DFT results

| Compound | Space group | Case | Method | Result | measured |
|---|---|---|---|---|---|
| Al₂SbBi | - | slab model of the (110) surface, with a thickness of about 9 Å | HISS | calculated smallest direct gap 1.787 eV | - |
| monoclinic Ag₂PbBr₄ | No. 12 | (010) face, slab thickness = 11.2 Å | HISS | calculated smallest direct gap 3.217 eV | - |
| hexagonal KZnSb | No. 187 | (112̄0) face, slab thickness = 9.0 Å | GGA-PBEsol | calculated smallest direct gap 0.879 eV | - |
| trigonal B₃P₂As | No. 156 | - | LDA | calculated smallest direct gap 2.626 eV | - |
| cubic LaOH | No. 216 | (110) face, slab thickness = 9.9 Å | LDA | calculated smallest direct gap 2.923 eV | - |
| orthorhombic Pb₄SnS₃Se₂ | No. 44 | - | HSE | calculated smallest direct gap 0.536 eV | - |
| orthorhombic Ga₃N₂P | No. 36 | (110) face, slab thickness = 10.2 Å | r²SCAN | calculated smallest direct gap 2.080 eV | - |
| Ag2ClBr | Fmm2 | (110) surface, 8.1 Å film | TASK | calculated smallest direct gap 3.490 eV | - |
| tetragonal ordered CdS₀.₂₅Se₀.₅Te₀.₂₅ | No. 121 | - | GGA-PBEsol | calculated smallest direct gap 0.561 eV | - |
| orthorhombic BeCd₂O₃ | No. 36 | (110) face, slab thickness = 5.0 Å | HSE12 | calculated smallest direct gap 3.188 eV | - |
| CuPS | Pnma | (010) surface, 5.3 Å film | HSE03 | calculated smallest direct gap 1.940 eV | - |
| tetragonal InAsO₄ | No. 141 | (100) face, slab thickness = 10.3 Å | HSE | calculated smallest direct gap 3.697 eV | - |
| orthorhombic PbVO₃Cl | No. 62 | (001) face, slab thickness = 3.6 Å | HISS+SOC | calculated smallest direct gap 3.908 eV | bulk PbVO3Cl (Pnma): band gap 2.25 eV (powder, diffuse reflectance) |
| rhombohedral KClF₂ | No. 166 | (112̄0) face, slab thickness = 6.5 Å | GGA-PBEsol | calculated smallest direct gap 3.086 eV | - |
| tetragonal CsCdAs | No. 129 | (100) face, slab thickness = 11.5 Å | HISS | calculated smallest direct gap 1.041 eV | - |
| BaTiF₆ | - | slab model of the (112̄0) surface, with a thickness of about 7 Å | HSE | calculated smallest direct gap 7.020 eV | - |
| hexagonal BaZnSi | No. 194 | (112̄0) face, slab thickness = 8.6 Å | HSE | calculated smallest direct gap 0.427 eV | - |
| monoclinic ZrSnS₄ | No. 8 | - | LDA | calculated smallest direct gap 0.643 eV | - |
| triclinic LaSeO₃F | No. 2 | (100) face, slab thickness = 9.2 Å | HSE | calculated smallest direct gap 5.978 eV | - |
| Rb5H3Cl2 | C2/m | - | HSE | calculated smallest direct gap 4.344 eV | - |
| orthorhombic Ca₂CdSb₂ | No. 62 | - | r2SCAN+rVV10 | calculated smallest direct gap 0.702 eV | - |
| LiO | Pnma | - | HISS | calculated smallest direct gap 6.828 eV | LiO (P63/mmc): optical gap 3.0 eV (powder, 295 K, UV/Vis diffuse reflectance) |
| monoclinic FrCdI₃ | No. 12 | - | HISS+SOC | calculated smallest direct gap 3.884 eV; directionally averaged hole effective mass (harmonic mean) 0.837 m_e | - |
| Ti2Fe3Sb2 | R3m | (11-20) surface, 8.3 Å film | HSE | calculated smallest direct gap 0.456 eV | - |
| tetragonal zircon BiVO₄ | - | - | r2SCAN+D3(BJ)-ATM | calculated smallest direct gap 2.831 eV | - |
| monoclinic OsBiSe | No. 14 | - | HISS | calculated smallest direct gap 1.898 eV | - |
| TiRhAs | - | (110) film, about 8 Å thick (on the ordered crystal's own axes), with Sb for the outermost As | HSE | calculated smallest direct gap 0.433 eV | - |
| SrTe3 | P-421m | (100) surface, 3.9 Å film | PBEsol+D3(BJ) | calculated smallest direct gap 1.082 eV | - |
| orthorhombic CsCNSe | No. 62 | (010) face, slab thickness = 9.5 Å | HSE12 | calculated smallest direct gap 4.984 eV | - |
| tetragonal HfGeO₄ | No. 125 | (100) face, slab thickness = 12.7 Å | LDA | calculated smallest direct gap 3.664 eV | - |
| BaCaAu2As2 | P-3m1 | (11-20) surface, 4.5 Å film | HSEsol+SOC | calculated smallest direct gap 1.286 eV | - |
| VNICl3 | P-1 | sheet, 2 layers | HISS | calculated smallest direct gap 3.075 eV | - |